formula & space group & system & functional & remark & result & lab value \\
\hline
HFeO2 & C2/c & - & hybrid DFT (HSE06) & - & largest spin moment on one atom 4.164 μB & HFeO2 (α (goethite), Pnma): ordered moment 4 μB (for Fe) \\
In6PAs3Sb2 & P3m1 & +1.2% biaxial strain in the (0001) plane & DFT (PBEsol) & - & calculated band gap 0.00 eV & - \\
Ag2Br3 & R-3c & - & PET-OMAD-S (machine-learned potential) & - & volume 24.9 Å³ per atom & - \\
Ni$_2$PCl & P$\bar{4}$m2 & - & DFT (PBE) & without LO-TO splitting & top optical phonon 471 cm⁻¹ & - \\
ordered ZnS$_{0.8}$Se$_{0.2}$ & R3m & - & MACE-MPA-0 (machine-learned potential) & - & elastic constant C44 26.00 GPa & - \\
Cd & Fm-3m & - & RPBE & - & volume 22.8 Å³ per atom & Cd (P63/mmc): volume 21.59 Å³/atom (diffraction) \\
CaFeO2 & P4/mmm & - & DFT (PBEsol) & - & elastic constant C12 89.40 GPa; elastic constant C13 57.95 GPa; elastic constant C33 170.8 GPa; elastic constant C44 60.50 GPa; largest spin moment on one atom 2.553 μB; Poisson's ratio (Hill average) 0.230 & - \\
ordered SnS$_{1.8}$Se$_{0.2}$ & - & sheet, under an in-plane biaxial strain of +1% & HSE06@PBE & doubtful & ionization potential 6.98 eV & - \\